| formula | symmetry | system | method | remark | result | measured |
|---|---|---|---|---|---|---|
| 10H-SiC | P3m1 | Mg_i center | the study of a defect (r²SCAN, against HSE06's band edges) | - | defect's formation energy in mid-gap, under the growth that favours it 4.83 eV; interstitial's formation energy in mid-gap, from its element 4.83 eV | - |
| (010) Hg4SiSe6 surface | Cc | - | r²SCAN+rVV10 | - | ionization energy 5.77 eV | - |
| GaTlSe2 | I4/mcm | - | G0W0 with the Wannier-Mott model (from r²SCAN) | with the binding by the Wannier-Mott model | calculated optical gap by G0W0 and the Bethe-Salpeter equation 1.42 eV; energy of the lowest direct exciton by G0W0 and the Bethe-Salpeter equation 1.42 eV | GaTlSe2 (monoclinic, C2/c): band gap = 1.95 eV (indirect) |
| (11-20) Mo6LiS8 surface | R-3 | - | r²SCAN | - | surface energy 0.53 J/m2 | - |
| (100) VFeTe2 surface | P21/c | - | r²SCAN | - | work function 4.69 eV | - |
| ZrPdCu | I4mm | - | r²SCAN | - | volume 16.3 Å³/atom | - |
| ZnGeBiAs | R3m | - | r²SCAN+rVV10 | - | bulk modulus 51 GPa | - |
| HfNb3C4 | Cmmm | (021) surface | r²SCAN | - | work function 3.47 eV | - |
| (110) NbCu3Te2S2 surface | Cmm2 | - | r²SCAN | - | surface energy 0.42 J/m2 | - |
| (101) chalcopyrite AlLiTe2 surface | - | - | HSE06, as a correction to r²SCAN+rVV10 | from the mean of two faces 0.9 eV apart; about 0.3 eV more on a face of like energy | ionisation energy by HSE06 5.85 eV; electron affinity by HSE06 2.77 eV | - |
| shandite SnInCo3S2 | - | - | r²SCAN | - | net magnetic moment 0.00 μB/atom | - |
| Ta3HfC4 | P2/c | - | r²SCAN | - | bulk modulus 316 GPa | - |
| ReNbSi | Ima2 | - | r²SCAN | - | net magnetic moment 0.00 μB/atom | - |
| (10-1) W8Cu3Bi4TlO32 surface | P-1 | - | r²SCAN | - | surface energy 0.43 J/m2 | - |
| Dy2Cu2Sn | P4/mbm | (201) surface | r²SCAN | - | adsorption energy of whole H2O in r2SCAN -0.98 eV | - |
| B2 GaNi | - | - | r²SCAN | - | calculated band gap 0.00 eV | - |
| WSc16Bi15O48 | R3 | - | r²SCAN | the magnetic order is undecided | net magnetic moment 0.04 μB/atom | - |
| Bi2SmO4Br | P4/mmm | - | r²SCAN | - | shear modulus 39 GPa; Young's modulus 100 GPa | - |
| HgCrO4 | Cmcm | - | derived from HSE06, and from the study of doping limits (r²SCAN, against HSE06's band edges) | - | span between the two doping limits 1.41 eV | - |
| D019 GaFe3 | P63/mmc | - | r²SCAN | - | mean energy of a set of vacancies 1.57 eV | - |
| BiSb7Te12 | C2/m | Mg_Bi center | a hydrogen-like model (on r²SCAN+rVV10's band mass) | a hydrogen-like estimate | defect's acceptor level, above the valence-band top 0.00 eV; defect's deepest level, from the nearer band edge 0.00 eV | - |
| (110) In3Ag4Li2 surface | C2/m | - | r²SCAN | - | work function 3.96 eV | - |
| BaCa23Sn4O32 | Cmmm | - | r²SCANh | - | density 3.88 g/cm³; energy above competing phases 40 meV/atom | - |
| (213) ZrPbO4 surface | I41/a | - | r²SCAN | - | surface energy 1.12 J/m2 | - |
| 2H-WSe2 | - | - | evGW0 from r²SCAN | - | least direct gap by evGW0 1.98 eV | smallest direct gap = 1.69 eV (as the energy of the A exciton, extrapolated to 0 K, by reflectance contrast spectroscopy, on a flake 20 nm thick) |
| rhombohedral NdOF | R-3m | - | optB86b-vdW | - | formation energy -3.94 eV/atom | formation enthalpy = -1202 kJ/mol (powder, 298 K, oxide melt drop solution calorimetry) |
| Zr36B18N18Cl | Cm | spin polarisation off | r²SCAN | - | volume 13.0 Å³/atom | - |
| CaV2O10P2 | Fdd2 | - | HSE06 | the magnetic order is undecided | largest atomic moment 0.72 μB; magnetisation 0.14 T; lead of parallel spins over the best other order 0.0 meV per magnetic atom | ordered moment = 0.9 μB (powder, for V, 1.8 K, saturation magnetization per V) |
| La2AgIn3 | P3m1 | (10-12) surface | r²SCAN | - | surface energy 0.89 J/m2 | - |
| BiLa3O6 | Ibca | - | HSE06 | - | calculated least direct gap 4.03 eV; calculated band gap with spin-orbit coupling 3.66 eV | - |
| GaHfCu2 | P63/mmc | - | r²SCAN | - | adsorption energy of H2O by r2SCAN -1.22 eV; adsorption energy of NH3 by r2SCAN -1.50 eV; adsorption energy of H2O less that of NH3 by r2SCAN 0.275 eV | - |
| (001) scheelite-type MoSrO4 surface | I41/a | - | band alignment in G0W0 (on r²SCAN's bands) | - | ionisation energy by G0W0 at the most stable face 8.65 eV; electron affinity by G0W0 2.47 eV | - |